First-principles data

Q: What does GGA-PBE give for white tin (tin)?
A: The volume is 28 Å³ per atom.
As measured, Sn (I41/amd) has a volume of 27.06 Å³/atom (298 K, diffraction).

Q: What does PBE0@PBE give for beta-Y2Si2O7 in C2/m?
A: The calculated minimum direct band gap is 7.359 eV.